Computed values

| Compound | Symmetry | System | Theory | Remark | Result | expt. |
|---|---|---|---|---|---|---|
| W5MoN6 | Imm2 | - | DFT-PBEsol | - | density of states within about 0.4 eV of the Fermi energy 0.509 states/eV per atom | - |
| cubic manganese(II,III) oxide (Mn₃O₄) | F4̄3m | - | DFT (LDA) | - | density of states within about 0.4 eV of the Fermi energy 0.706 states/eV per atom; spin polarization near the Fermi level 53.50 %; highest spin magnetic moment among all atomic sites 4.305 μ_B | Mn3O4 (I41/amd): ordered moment 4.2 μB (give or take 0.1, for Mn²⁺ on the tetrahedral site, the largest, at 10 K, by neutron diffraction, on a powder of the natural mineral) |
| orthorhombic Mo2 Te8 Ti1 W1 | Pmm2 | +1.5% uniaxial strain along [100] | DFT (r2SCAN) | - | density of states within about 0.4 eV of the Fermi energy 0.377 states/eV per atom | - |
| monoclinic Al1 Ga5 N5 Sb1 | Cm | - | DFT (LDA) | doubtful | density of states within about 0.4 eV of the Fermi energy 0.111 states/eV per atom | - |
| Mo2CrN3 | R32 | - | DFT-PBE | - | density of states within about 0.4 eV of the Fermi energy 0.627 states/eV per atom | - |
| monoclinic Cl1 Cs2 K2 N1 | Pm | - | PBE+D3(BJ) | - | density of states within about 0.4 eV of the Fermi energy 0.506 states/eV per atom | - |
| tetragonal chromium nitride (CrN) | I4/mmm | +0.75% shear strain between [110] and [001] | DFT-PBE | doubtful | density of states within about 0.4 eV of the Fermi energy 0.503 states/eV per atom | - |
| orthorhombic Al4 Au1 Li1 | Cccm | - | DFT-PBEsol | - | density of states within about 0.4 eV of the Fermi energy 0.334 states/eV per atom | - |
| monoclinic Ag1 Cu3 Ru2 S6 | C2/m | - | AM05 | - | density of states within about 0.4 eV of the Fermi energy 0.669 states/eV per atom | - |
| Ti4Si3Ge | Cmmm | - | DFT (LDA) | - | density of states within about 0.4 eV of the Fermi energy 0.650 states/eV per atom | - |
| orthorhombic manganese diselenide (MnSe₂) | Pnma | - | DFT-PBEsol | - | density of states within about 0.4 eV of the Fermi energy 0.547 states/eV per atom; highest spin magnetic moment among all atomic sites 2.432 μ_B | MnSe2 (cubic, Pa-3): ordered moment 5 μB (for Mn, 4.2 K) |
| hexagonal Al1 C2 Mo1 Ti2 | P6₃mc | at 7.5 GPa | RPBE | - | density of states within about 0.4 eV of the Fermi energy 0.352 states/eV per atom | - |
| tetragonal Al9 Nb3 Ti4 | P4/mmm | -1% biaxial strain in the (001) plane | DFT-PBEsol | - | density of states within about 0.4 eV of the Fermi energy 0.629 states/eV per atom; mean in-plane stress σ∥ (positive = tensile) -2.332 GPa | - |
| NbTa5C6 | P-3m1 | - | DFT (r2SCAN) | - | density of states within about 0.4 eV of the Fermi energy 0.309 states/eV per atom | - |
| monoclinic C5 Hf3 W3 | Cm | - | DFT (r2SCAN) | - | density of states within about 0.4 eV of the Fermi energy 0.346 states/eV per atom | - |
| trigonal Mo1 Re1 S4 | P3̄m1 | at 2 GPa | PBE+D3(BJ) | - | density of states within about 0.4 eV of the Fermi energy 0.434 states/eV per atom | - |
| monoclinic Hf3 Si5 Ti2 Zr2 | C2 | - | DFT (r2SCAN) | - | density of states within about 0.4 eV of the Fermi energy 0.618 states/eV per atom | - |
| monoclinic O4 Ti1 V1 | P2₁/c | -0.8% uniaxial strain along [100] | DFT (LDA) | - | density of states within about 0.4 eV of the Fermi energy 0.443 states/eV per atom; spin polarization near the Fermi level 77.56 %; highest spin magnetic moment among all atomic sites 0.877 μ_B | - |
| AuCuSn2 | P-31m | - | DFT (LDA) | - | density of states within about 0.4 eV of the Fermi energy 0.343 states/eV per atom | - |
| tetragonal Mo2 Nb1 O10 V1 | P4mm | +2.4% shear strain between [001] and [100] | DFT (r2SCAN) | - | density of states within about 0.4 eV of the Fermi energy 0.202 states/eV per atom; spin polarization near the Fermi level -27.71 %; highest spin magnetic moment among all atomic sites 0.800 μ_B | - |
| hexagonal Co2 Mg1 | P6₃/mmc | spins ferromagnetic | rSCAN | - | density of states within about 0.4 eV of the Fermi energy 0.748 states/eV per atom; spin polarization near the Fermi level -61.98 %; highest spin magnetic moment among all atomic sites 1.817 μ_B | - |
| monoclinic Ge3 Pt7 Si5 Zr1 | Pm | - | DFT-PBE | - | density of states within about 0.4 eV of the Fermi energy 0.316 states/eV per atom | - |
| ZrTiGe2Si2 | P2 | +0.5% biaxial strain in the (001) plane | DFT (r2SCAN) | - | density of states within about 0.4 eV of the Fermi energy 0.346 states/eV per atom; E(ε) − E(0) 0.545 meV/atom; mean in-plane stress σ∥ (positive = tensile) 1.269 GPa | - |
| hexagonal C2 Ta1 W3 | P6₃/mmc | at 12 GPa | DFT (r2SCAN) | - | density of states within about 0.4 eV of the Fermi energy 0.605 states/eV per atom | - |